First-principles data

We ran a learned potential, on a structure that the potential relaxed and DFT didn't on bismuth niobate (space group Pmmn, No. 59) and found that its volume by a learned potential, on a structure that it relaxed and DFT didn't is 14.53 Å³ per atom, its formation energy by a learned potential, on a structure that it relaxed and DFT didn't is -2.143 eV per atom and its energy above rivals by a learned potential, on a structure that it relaxed and DFT didn't is 97 meV per atom. Experimentally, BiNbO4 (P-1) has a volume of 13.55 Å³/atom (diffraction). When In2Be3O4 (space group Cmm2, No. 35) is calculated with r²SCAN, the net magnetic moment is 0.00 μB/atom. We ran r²SCAN on Zr2GeO6 (space group P21/c, No. 14) and found that its calculated least direct gap is 4.47 eV. When MoTiP2 (space group Imm2, No. 44) is calculated with the RPA on formation and cohesion (on r2SCAN's orbitals) (remark: from hcp Ti), the formation energy by the RPA is -0.93 eV per atom.